formula & symmetry & case & measured & functional & remark & top zone-centre optical mode [1/cm] \\
\hline
zabuyelite (Li2CO3) & No. 15 & -0.75% equibiaxial strain in (100) & unstrained Li2CO3 (C2/c): highest zone-centre phonon 1468 cm⁻¹ (powder, ATR infrared spectroscopy) & GGA-PBE & without LO-TO splitting & 1453 \\